Simulation summary

According to r²SCAN, orthorhombic CrTiSc₂C₄ (Immm) (spin polarisation off) has a formation energy of -0.5 eV/atom. According to r²SCAN, NaYPt2As2 (P63/mmc) (no spin) has a bulk modulus of 66 GPa. According to r²SCAN+rVV10, orthorhombic HgBiO₂I (Pnma) has a formation energy of -0.8 eV/atom. According to r²SCAN+U, triclinic TiFe₃O₆ (P-1) has a density of 4.75 g/cm³ and an energy above competing phases of 75 meV/atom. According to vdW-DF3-opt2, NbWO3Br5 (P1) has a formation energy of -1.4 eV/atom. In the lab, BiSI (Pnma) shows a volume of 29.62 Å³/atom (diffraction). According to r²SCAN+rVV10, demicheleite-(I) (BiSI) (Pnma) has a volume of 34 Å³/atom. At the r²SCAN level, hexagonal FeMn₂Lu₆ (P-62m) shows a volume of 24 Å³/atom. At the PBE level, rhombohedral Rh₁₅Sm₂ (R-3m) shows a volume of 16 Å³/atom. According to r²SCAN, tetragonal Al₂Na₄Si₄O₁₃ (I-42m) has a volume of 14 Å³/atom. At the r²SCAN+rVV10 level, HfTi2N3Cl3 (Pmmn) shows a density of 4.44 g/cm³, an energy above competing phases of 27 meV/atom and a cohesive energy of 5.83 eV/atom. At the r²SCAN+U level, monoclinic Mn₄KO₈ (C2/m) (remark: the magnetic order is undecided) shows a net magnetic moment of 0.4 μB/atom. At the r²SCAN level, triclinic SrSi₇P₁₀ (P1) shows a bulk modulus of 59 GPa. At the r²SCAN level, triclinic Zn₄NiSr₅ (P-1) shows a net magnetic moment of 0.0 μB/atom. Experiment gives CrCl2 (Pnnm) an ordered moment of 3.68 μB (for Cr, 4.2 K). According to PBE, orthorhombic CrCl₂ (chromium dichloride) (Pnnm) has a largest atomic moment of 3.31 μB, a magnetisation of 0.00 T and a lead of parallel spins over the best other order of -25 meV per magnetic atom. According to r²SCAN+rVV10, triclinic AlKH₄P₄O₁₄ (P-1) has a formation energy of -2.2 eV/atom. According to r²SCAN, hexagonal ZnLuSi (P6₃/mmc) has a density of 8.13 g/cm³, a cohesive energy of 4.12 eV/atom and a states at Fermi level of 0.25 per eV per atom. At the PBE level, pyrite iridium ditelluride shows a formation energy of -0.2 eV/atom. According to PBE+U, triclinic Mn₃CuLa₄O₁₂ (P-1) has a net magnetic moment of 0.5 μB/atom. At the r²SCAN+U+rVV10 level, monoclinic Fe₃Tl₄Cl₁₂ (C2/m) shows a largest atomic moment of 3.98 μB, a magnetisation of 0.00 T and a lead of parallel spins over the best other order of -77 meV per magnetic atom. At the r²SCAN+rVV10 level, triclinic Fe₃Ag₂Cl₁₃ (P1) shows a net magnetic moment of 0.7 μB/atom. Measurements on AgSrP (P63/mmc) find a volume of 23.09 Å³/atom (diffraction). According to r²SCAN, tetragonal AgSrP (I4₁md) has a volume of 24 Å³/atom. According to r²SCAN, rhombohedral Pt₄Ti₃ (R-3) has a density of 13.96 g/cm³, an energy above competing phases of 55 meV/atom, a cohesive energy of 6.21 eV/atom and a states at Fermi level of 0.66 per eV per atom. At the r²SCAN+U level, CoICl (Cc) shows a density of 3.60 g/cm³ and an energy above competing phases of 24 meV/atom. According to HSE06, orthorhombic BiSnCs (Imm2) has a calculated band gap of 1.0 eV.